4H-SnS2, at 4.5 GPa by PBEsol on HSE06 bands + spin-orbit coupling => spherically averaged electron mobility μn (300 K) 172.7 cm²/(V s), electron mobility in the ab plane at 300 K 162.7 cm²/(V s), electron mobility μe in the c direction at 300 K 192.8 cm²/(V s), μp at 300 K (isotropic average) 27.69 cm²/(V s), mobility of holes parallel to the basal plane at T = 300 K 7.114 cm²/(V s), hole mobility along the c axis at 300 K 68.85 cm²/(V s); vs measured: SnS2 (P-3m1) at ambient pressure: electron mobility = 51.5 cm²/(V s) (295 K, Hall mobility, highest value in a review's table), electron mobility = 50 cm²/(V s) (single crystal)
cubic BAs [F-43m], +2.25% shear strain between [110] and [001] by PBEsol on HSE06 bands + spin-orbit coupling => spherically averaged electron mobility μn (300 K) 1189 cm²/(V s), μp at 300 K (isotropic average) 4458 cm²/(V s)
BeO [P42/mnm], +1% uniaxial strain along [001] by PBEsol on HSE06 bands + spin-orbit coupling => spherically averaged electron mobility μn (300 K) 432.1 cm²/(V s), electron mobility μe in the loading direction at T = 300 K 489.1 cm²/(V s), average μe perpendicular to the stress direction at T = 300 K 403.7 cm²/(V s)
rhombohedral AlBP2 [R3m], at 6 GPa by PBEsol on HSE06 bands + spin-orbit coupling (remark: doubtful) => spherically averaged electron mobility μn (300 K) 556.6 cm²/(V s), electron mobility in the ab plane at 300 K 465.7 cm²/(V s), electron mobility μe in the c direction at 300 K 738.6 cm²/(V s), μp at 300 K (isotropic average) 346.5 cm²/(V s), mobility of holes parallel to the basal plane at T = 300 K 464.3 cm²/(V s), hole mobility along the c axis at 300 K 110.7 cm²/(V s)
half-Heusler NbIrGe by PBEsol on HSE06 bands + spin-orbit coupling => spherically averaged electron mobility μn (300 K) 689.6 cm²/(V s), electron mobility μe in the loading direction at T = 300 K 689.6 cm²/(V s), average μe perpendicular to the stress direction at T = 300 K 689.6 cm²/(V s), μp at 300 K (isotropic average) 119.4 cm²/(V s), μh along the stress axis at 300 K 119.4 cm²/(V s), μp (⊥ stress, avg., 300 K) 119.4 cm²/(V s)
rhombohedral HfZrRh2As2 [R3m] by PBEsol on HSE06 bands + spin-orbit coupling => spherically averaged electron mobility μn (300 K) 86.37 cm²/(V s), electron mobility in the ab plane at 300 K 86.30 cm²/(V s), electron mobility μe in the c direction at 300 K 86.53 cm²/(V s), μp at 300 K (isotropic average) 213.7 cm²/(V s), mobility of holes parallel to the basal plane at T = 300 K 208.7 cm²/(V s), hole mobility along the c axis at 300 K 223.6 cm²/(V s)
rhombohedral In3AlN4 [R-3m] by PBEsol on HSE06 bands + spin-orbit coupling => spherically averaged electron mobility μn (300 K) 1460 cm²/(V s), electron mobility in the ab plane at 300 K 1417 cm²/(V s), electron mobility μe in the c direction at 300 K 1545 cm²/(V s), μp at 300 K (isotropic average) 47.58 cm²/(V s), mobility of holes parallel to the basal plane at T = 300 K 39.69 cm²/(V s), hole mobility along the c axis at 300 K 63.35 cm²/(V s); vs measured: In0.75Al0.25N (alloy, P63mc): electron mobility = 2 cm²/(V s) (film, 8e+19 carriers per cm³)
GeSi2 [I-4m2], +1.2% uniaxial strain along [001] by PBEsol on HSE06 bands + spin-orbit coupling (remark: doubtful) => spherically averaged electron mobility μn (300 K) 1424 cm²/(V s), electron mobility μe in the loading direction at T = 300 K 1915 cm²/(V s), average μe perpendicular to the stress direction at T = 300 K 1178 cm²/(V s)